DFT results

Calculations on an Au-for-Ni substitution (site 2 of 2) in dinickel silicide (space group No. 62) (doped with 12.5% gold) with PBEsol yield a unit cell dimension a of 5.018 Å, a b of 3.740 Å, a c-axis lattice parameter of 7.253 Å, an average of the 13 shortest interatomic distances from the doping site of 2.654 Å and a ΔV_atom/V_atom of 6.752 %.
With PBEsol, we obtain for a Ge-for-Al substitution (site 2 of 3) in Ni2Al5 (space group No. 166) (1 out of 20) a unit cell dimension a of 2.820 Å, a c-axis lattice parameter of 42.54 Å and a ΔV_atom/V_atom of 0.262 %.
Calculations on a Mn-for-Ti substitution in full-Heusler TiRu2Al (1 out of 8) with PBEsol yield a unit cell dimension a of 6.010 Å, an average of the 8 shortest interatomic distances from the doping site of 2.565 Å and a ΔV_atom/V_atom of -0.763 %.
Calculations on Au substituting for Ru in GdRu2Si2 (space group I4/mmm) (10% Au) with PBE yield a unit cell dimension a of 4.165 Å, a c-axis lattice parameter of 9.808 Å, an average of the 4 shortest interatomic distances from the doping site of 2.524 Å and a ΔV_atom/V_atom of 0.450 %.
Calculations on orthorhombic OsB2 (space group Pmmn) with PBE yield a unit cell dimension a of 2.889 Å, a b of 4.704 Å and a c-axis lattice parameter of 4.093 Å. In the lab, it shows a = 4.673, b = 2.87, c = 4.079 Å (orthorhombic OsB2 type, single crystal, 100 K, Pmmn setting, single-crystal XRD, on the paper's own axes).
Calculations on GeBiTe2 (space group No. 10) with PBEsol yield a unit cell dimension a of 4.529 Å, a b of 4.245 Å, a c-axis lattice parameter of 6.182 Å, a ρ_calc of 7.555 g/cm^3, an average nearest-neighbor distance ⟨dNN⟩ of 3.091 Å and a β (conventional cell) of 96.95 degrees.
With r2SCAN, we obtain for RuPtAl2 (space group No. 225) a unit cell dimension a of 6.007 Å.
With PBE+D3(BJ), we obtain for Sn3S2Se3Te (space group No. 8) a unit cell dimension a of 13.89 Å, a b of 3.835 Å, a c-axis lattice parameter of 8.966 Å, a ρ_calc of 5.622 g/cm^3, an average nearest-neighbor distance ⟨dNN⟩ of 2.676 Å and a β (conventional cell) of 103.9 degrees.
Calculations on GaAlNAs (space group No. 156) with PBE yield a unit cell dimension a of 3.616 Å, a c-axis lattice parameter of 6.028 Å, a ρ_calc of 4.515 g/cm^3, an average nearest-neighbor distance ⟨dNN⟩ of 2.077 Å and a minimum nearest-neighbour distance of 1.890 Å.
With PBE, we obtain for Al substituting for Ni in RuNi (space group R-3m) (1 in 16) a unit cell dimension a of 2.625 Å, a c-axis lattice parameter of 12.65 Å, an average of the 12 shortest interatomic distances from the doping site of 2.640 Å and a ΔV_atom/V_atom of 0.670 %.
Calculations on TaWS4 (space group No. 8) with PBE+D3(BJ) yield a unit cell dimension a of 11.99 Å, a b of 3.233 Å, a c-axis lattice parameter of 5.613 Å, a ρ_calc of 7.624 g/cm^3, an average nearest-neighbor distance ⟨dNN⟩ of 2.422 Å and a β (conventional cell) of 99.07 degrees.
With PBEsol, we obtain for a N-for-P substitution (next to 1 Ga and 3 In) in InGaPSb (space group No. 156) (1 out of 8) a unit cell dimension a of 4.173 Å, a c-axis lattice parameter of 13.87 Å, an average of the 4 shortest interatomic distances from the doping site of 2.209 Å and a ΔV_atom/V_atom of -3.009 %.